orthorhombic CaFeOS (Cmc2₁), at a pressure of 8 GPa by MACE-MPA-0 (machine-learned potential) (remark: doubtful: it relaxed to a cell whose proportions differ from the given one's by over 8%) => volume 16 Å³/atom [lab value: CaFeOS (P63mc) at ambient pressure: volume 17.29 Å³/atom (293 K, diffraction)]
NiCoN2Cl2 (Amm2) by DFT-LDA (remark: not the ground state) => density of states N(E) averaged over approximately E_F ± 0.2 eV 0.574 states/eV per atom, spin polarisation near the Fermi level -0.67 %, maximum local spin moment 0.431 μ_B
In6P5As (Pmm2) by DFT-LDA => m_e* 0.03 m_e
SiO2 (P6222), +1% biaxial strain in the (11-20) plane by DFT-LDA => strain-induced change in total energy 1.714 meV/atom, direction-averaged in-plane stress σ_ip (positive for tension) 2.096 GPa